Crystal; Space group; Functional; Bulk modulus B [GPa]; measured
hexagonal Tm10In3Bi3; P-62m; DFT (r2SCAN); 66; -
monoclinic CaMoN3; C2/m; DFT (r2SCAN); 113; -
rhombohedral ordered Hf0.75Ti0.25N; R-3m; DFT (r2SCAN); 277; -
tetragonal Ga2GeTe; I-42d; DFT (r2SCAN); 53; -
WC-type VN; -; DFT (r2SCAN); 358; VN (Fm-3m): bulk modulus = 268 GPa (single crystal, film, Voigt-Reuss-Hill average of measured single-crystal elastic constants)
rhombohedral Sc8ZrN6; R-3; DFT (r2SCAN); 133; -
WC-type NbN; P-6m2; DFT (r2SCAN); 332; NbN (hexagonal epsilon-NbN, P63/mmc): bulk modulus = 373.3 GPa (ceramic, 300 K, ultrasonic interferometry)
cubic RbTaO3; Pm-3m; DFT (r2SCAN); 205; -
orthorhombic Ti2Ni2Si3; Cmcm; DFT (r2SCAN); 175; -
rhombohedral La2SnSe; R-3m; r²SCAN+rVV10; 56; -
tetragonal AgCuGa2Se4; I-4; DFT (r2SCAN); 64; -
rhombohedral Sc3AlO6; R3; DFT (r2SCAN); 198; -
alpha-GaO(OH); Pnma; r²SCAN+rVV10; 148; -
tetragonal Li3Au3Sn2; P-4m2; DFT (r2SCAN); 68; -
tetragonal Fe5Ir3; P4/mmm; DFT (r2SCAN); 230; -
rhombohedral Ti3VC4; R-3m; DFT (r2SCAN); 278; -